Computed values

Formula & Space group & System & Theory & Remark & Result & experiment \\
\hline
WMo$_5$N$_6$ (tungsten molybdenum nitride) & C2/m & - & r2SCAN meta-GGA & - & DOS within ~0.4 eV of E$_F$ 0.454 states/eV per atom & - \\
B2 MnZn & Pm-3m & - & r2SCAN meta-GGA & - & DOS within ~0.4 eV of E$_F$ 0.397 states/eV per atom; maximum spin magnetic moment on a single atom 3.829 μB & Mn0.50Zn0.50 (alloy, β1, CsCl type, Pm-3m): ordered moment = 3.4 μB (for Mn, canted, total Mn moment, neutron diffraction) \\
CuZn$_2$O$_3$ (copper zinc oxide) & P3m1 & - & r2SCAN meta-GGA & - & DOS within ~0.4 eV of E$_F$ 0.438 states/eV per atom & - \\
Hg$_2$Sb$_2$Te$_5$ & P$\bar{3}$m1 & ordered, space group P$\bar{3}$m1, 29% unlike pairs & DFT-LDA & - & DOS within ~0.4 eV of E$_F$ 0.340 states/eV per atom & - \\
hexagonal Mg$_2$Ni & - & - & vdW-DF-C09 & - & DOS within ~0.4 eV of E$_F$ 0.511 states/eV per atom & - \\
L10 FePd & P4/mmm & no spin & DFT (PBEsol) & - & DOS within ~0.4 eV of E$_F$ 2.193 states/eV per atom; ΔE relative to the FM-initialized calculation 721.2 meV per Fe atom & - \\
VO$_2$ (vanadium oxide) & I4/mmm & (100) plane strained biaxially by +0.5% & r2SCAN meta-GGA & - & DOS within ~0.4 eV of E$_F$ 0.317 states/eV per atom; spin polarization around the Fermi energy 97.75 %; maximum spin magnetic moment on a single atom 1.049 μB; E(ε) − E(0) 0.107 meV/atom; mean in-plane stress σ$_∥$ (positive = tensile) 0.131 GPa & - \\
HfTi$_7$Si$_7$Ge & Pm & at p = 1.5 GPa & r2SCAN meta-GGA & - & DOS within ~0.4 eV of E$_F$ 0.357 states/eV per atom & - \\
W$_2$MoCrC$_4$ (tungsten molybdenum chromium carbide) & Pmm2 & ordered, space group Pmm2, 67% unlike pairs & r2SCAN meta-GGA & - & DOS within ~0.4 eV of E$_F$ 0.224 states/eV per atom; ΔE relative to the Pmm2 ordered structure (44% unlike pairs) -7.376 meV/atom & - \\
Si$_6$CGe$_5$ & P3m1 & - & DFT (PBE) & - & DOS within ~0.4 eV of E$_F$ 0.081 states/eV per atom & - \\
Ni$_8$Ge$_3$Si & Pmm2 & uniaxial [010] strain of -0.75% & DFT (PBEsol) & - & DOS within ~0.4 eV of E$_F$ 0.549 states/eV per atom; E(ε) − E(0) 0.571 meV/atom; applied uniaxial stress (σ > 0 for tension) -2.196 GPa & - \\
Lu$_2$Zn$_{17}$ intermetallic & R$\bar{3}$m & - & PBE+D3(BJ) & - & DOS within ~0.4 eV of E$_F$ 0.223 states/eV per atom & - \\
TaNbAl10 & P312 & +1.5% biaxial strain in the (0001) plane & rev-vdW-DF2 & doubtful & DOS within ~0.4 eV of E$_F$ 0.472 states/eV per atom & - \\
HfTiV2O8 & Imm2 & +0.8% biaxial strain in the (001) plane & DFT-LDA & - & DOS within ~0.4 eV of E$_F$ 0.377 states/eV per atom; spin polarization around the Fermi energy 68.68 %; maximum spin magnetic moment on a single atom 0.744 μB; E(ε) − E(0) 1.547 meV/atom; mean in-plane stress σ$_∥$ (positive = tensile) 3.283 GPa & - \\
In$_6$NP$_3$Sb$_2$ & P3m1 & - & MS2 & - & DOS within ~0.4 eV of E$_F$ 0.078 states/eV per atom & - \\
orthorhombic Ni$_2$Ge & - & - & vdW-DF-cx & - & DOS within ~0.4 eV of E$_F$ 0.465 states/eV per atom & - \\
Co$_3$NiSi$_8$ (cobalt nickel silicide) & Cmmm & (001) plane strained biaxially by -4.5% & DFT-LDA & - & DOS within ~0.4 eV of E$_F$ 0.255 states/eV per atom & - \\
Ti$_7$NiSi$_8$ (titanium nickel silicide) & Pm & (001) plane strained biaxially by -1.5% & DFT (PBE) & - & DOS within ~0.4 eV of E$_F$ 0.568 states/eV per atom; E(ε) − E(0) 4.671 meV/atom; mean in-plane stress σ$_∥$ (positive = tensile) -3.796 GPa & - \\
Cu$_2$SSe & P3m1 & - & DFT (PBEsol) & - & DOS within ~0.4 eV of E$_F$ 0.325 states/eV per atom & - \\
YCu$_4$Al$_8$ intermetallic & I4/mmm & - & DFT (PBE) & - & DOS within ~0.4 eV of E$_F$ 0.274 states/eV per atom & - \\
Sn$_2$SiGeTe$_8$ & Pmmm & - & DFT (PBEsol) & - & DOS within ~0.4 eV of E$_F$ 0.743 states/eV per atom & - \\
Co2NiRh2CuAl6 & Pmm2 & - & DFT (PBE) & - & DOS within ~0.4 eV of E$_F$ 0.361 states/eV per atom & - \\
ScMn$_6$Sn$_6$ intermetallic & P6/mmm & - & DFT (PBE) & - & DOS within ~0.4 eV of E$_F$ 0.576 states/eV per atom; spin polarization around the Fermi energy -15.78 %; maximum spin magnetic moment on a single atom 2.333 μB & ordered moment = 2.15 μB (for Mn, roughly, at 2 K, by neutron diffraction) \\
TiTa2V5C4 & P3m1 & -4.5% biaxial strain in the (0001) plane & r2SCAN meta-GGA & - & DOS within ~0.4 eV of E$_F$ 0.483 states/eV per atom & - \\